DFT results

formula  symmetry  system  functional  remark  EA [eV]  measured
MgLiBi  F-43m  (110) surface, 9.2 Å film  DFT (r2SCAN)  doubtful: the cells may differ in a second way, such as a distortion that only some of them made, so their differences needn't come from the stated change  3.08  -
rhombohedral InAlO3(11-20) surface  R3c  5.2 Å thin film  HSE06@PBE  -  4.48  -
hexagonal Y2O3(11-20) surface  P-3m1  9.2 Å thin film  HSE06@PBE  -  1.31  Y2O3 (Ia-3): electron affinity = 1.84 eV
ordered GeS0.5Se0.5  -  neutral S_Se defect in a sheet, 32-atom supercell  DFT-PBEsol  -  3.46  -
orthorhombic CsCNS(100) surface  Pnma  15.9 Å thin film  DFT (LDA)  -  1.69  -
2H-SiC  P63mc  (11-20) surface, 7.7 Å film, hydrogen-capped  BLYP+D3  -  1.65  -
M'-TaYO4(010) surface  P2/c  16.6 Å thin film  DFT-PBE  -  3.48  -
Ge-I(001) surface  -  hydrogen-terminated film, 10.1 Å thick  hybrid DFT (HSE06)  -  3.30  -
trigonal Al2ScN3(10-10) surface  P-3m1  9.1 Å thin film  BLYP  -  2.38  -
trigonal Ga2InAsSb2(11-20) surface  P3m1  8.8 Å thin film  DFT-PBE  -  3.96  -
rutile-type SiO2(100) surface  -  6.3 Å thin film  DFT-PBEsol  -  4.05  SiO2 (phase not stated): electron affinity = 0.9 eV
monoclinic As2Se3  P2_1/c  2D form, number of layers: 2  DFT (LDA)  -  4.30  -
tetragonal Sn4PbSe5(110) surface  I4/mmm  9.0 Å thin film  rVV10  -  3.98  -
monoclinic InSe  C2/m  2D form, number of layers: 3  PBE+D3(BJ)  -  4.14  InSe (layered, R3m): electron affinity = 4.45 eV (few layers)
monoclinic SnHfO4(110) surface  C2/m  11.3 Å thin film  DFT-PBE  -  4.84  -
rhombohedral PbBaH6(11-20) surface  R-3m  7.2 Å thin film  WC  -  4.24  -